formula & space group & system & experiment & functional & remark & result \\
\hline
Ni2GeO4 & Fd-3m & spins alternating (001) planes & Ni2GeO4 (cubic, Fd-3m): ordered moment 2.2 μB (for Ni, 4.2 K) & PBE0 & - & calculated smallest direct gap 4.384 eV; largest spin moment on one atom 1.714 μB \\
tin molybdenum sulfide SnMoS$_{4}$ & P2$_{1}$/m & -1.5% biaxial strain in the (001) plane & - & RPBE & - & density of states within about 0.4 eV of the Fermi level 0.232 states/eV per atom \\
wurtzite SiC & - & +1% biaxial strain in the (0001) plane & unstrained SiC (P63mc): volume 10.34 Å³/atom (diffraction) & PBE & - & volume 10.7 Å³ per atom \\
niobium tin sulfide NbSnS$_{4}$ & - & freestanding sheet & - & r2SCAN & - & work function 5.71 eV \\
LiPd$_{3}$ intermetallic & Pm-3m & - & - & PBE & - & volume 14.7 Å³ per atom \\
tin cobalt germanide SnCoGe & Pbca & - & - & PBE & - & net moment 0.00 μB per atom \\
PtCu$_{2}$Al$_{3}$ intermetallic & Fmm2 & - & - & EAM (force field) & - & bulk modulus 84 GPa \\
GeCTe$_{4}$ & C2 & - & - & PBE & - & mean distance from the Te site to its first shell of neighbours 2.384 Å \\
titanium nitride TiN & - & +1.6% biaxial strain in the (111) plane & unstrained TiN (Fm-3m): volume 9.51 Å³/atom (diffraction) & PET-MAD-S 1.6 (machine-learned potential) & - & volume 9.7 Å³ per atom \\
TiPtSTe$_{3}$ & - & freestanding sheet, +0.75% biaxial strain in its plane & - & PBE & doubtful & work function 4.43 eV \\
ZrGeO$_{4}$ & Cmmm & at 6 GPa & - & HSE06@PBE & - & calculated band gap 3.36 eV \\
barium zirconium titanium oxide Ba$_{2}$ZrTiO$_{6}$ & P4/mmm & +3% uniaxial strain along [110] & - & r2SCAN & - & mean transverse strain -0.665 % \\
3R-WS$_{2}$ & - & -3% biaxial strain in the (0001) plane & - & PBE+D3(BJ) & - & strain normal to the (0001) plane 1.534 % \\
LiPt$_{6}$Zn intermetallic & P4/mmm & - & - & r2SCAN & - & energy of formation -0.40 eV per atom \\
cobalt nickel cadmium nitride Co$_{3}$Ni$_{3}$Cd$_{2}$N$_{2}$ & Pmmm & +1.5% uniaxial strain along [100] & - & PBEsol & - & density of states within about 0.2 eV of the Fermi level 0.844 states/eV per atom; spin polarisation near the Fermi level -39.46 %; largest spin moment on one atom 0.947 μB; energy relative to the unstrained cell 2.151 meV/atom; uniaxial stress, positive in tension 4.066 GPa \\
As & - & freestanding sheet & - & r2SCAN & - & lowest optical phonon at the zone centre (negative if imaginary) 246.8 cm⁻¹ \\
lanthanum bismuth vanadium oxide LaBiV$_{2}$O$_{8}$ & I-4m2 & - & - & PBE+U & - & energy of formation -2.69 eV per atom \\
iridium nickel germanide IrNiGe$_{2}$ & Pmn2$_{1}$ & +2% biaxial strain in the (001) plane & - & PBEsol & - & longest distance from Ge to its first shell of neighbours 2.565 Å; strain normal to the (001) plane -2.325 % \\
GaAl3As4 & P-3m1 & -3.6% biaxial strain in the (11-20) plane & - & PBEsol & - & density of states within about 0.2 eV of the Fermi level 0.285 states/eV per atom; energy relative to the unstrained cell 20.54 meV/atom; mean in-plane stress, positive in tension -5.040 GPa \\
SrSO$_{3}$ & P2$_{1}$/m & - & - & HSE06@PBE & - & calculated band gap 5.93 eV \\
potassium aluminum titanium oxide KAlTi$_{2}$O$_{6}$ & Pmm2 & - & - & SevenNet-0 (machine-learned potential) & doubtful: it relaxed to a cell whose proportions differ from the given one's by over 8%; without LO-TO splitting & top optical phonon 916 cm⁻¹ \\
half-Heusler YPtBi & - & +2% uniaxial strain along [111] & - & PBE & - & volume 25.8 Å³ per atom \\
MnCoNi6 & P4/mmm & +2% uniaxial strain along [001], other dimensions held & - & PBEsol & - & density of states within about 0.2 eV of the Fermi level 1.173 states/eV per atom; spin polarisation near the Fermi level -62.92 %; largest spin moment on one atom 3.265 μB; energy relative to the unstrained cell 4.048 meV/atom; uniaxial stress, positive in tension 5.837 GPa \\
tantalum tin selenide TaSnSe$_{4}$ & P2/m & - & - & LDA & - & volume 23.9 Å³ per atom \\
K2NiF4-type Sr$_{2}$SnO$_{4}$ & I4/mmm & - & Sr2SnO4 (Cmce): optical gap 4.6 eV (roughly, at an unstated temperature, by optical absorption) & PBE & - & calculated band gap 2.91 eV \\
cubic GeTe & - & - & GeTe (R3m): formation enthalpy -7.8 kcal/mol, or -0.169 eV/atom (298 K) & LDA & - & energy of formation -0.09 eV per atom \\
La$_{2}$VFe$_{16}$ intermetallic & R3m & - & - & PBE & - & lattice constant a 8.560 Å; lattice constant c 12.62 Å \\
lutetium niobium oxide LuNbO$_{4}$ & P-4m2 & on the lattice of ScNbO4 & - & LAK & - & hole mass (harmonic mean over directions) 1.411 m_e \\
PbZrNBi & P3m1 & - & - & PBE & - & volume 25.2 Å³ per atom \\
ZrTiGeSi$_{3}$ & C2 & -3% biaxial strain in the (001) plane & - & PBE & - & longest distance from Ti to its first shell of neighbours 3.302 Å; strain normal to the (001) plane 1.001 % \\
Ge$_{3}$Si & P-3m1 & +1.6% uniaxial strain along [0001], other dimensions held & - & GFN1-xTB (tight binding) & - & lowest optical phonon at the zone centre (negative if imaginary) 47.55 cm⁻¹ \\
ZrCo$_{2}$ intermetallic & Fd-3m & on the lattice of TiCo2 & - & LDA & - & density of states at the Fermi level 1.070 states/eV per atom \\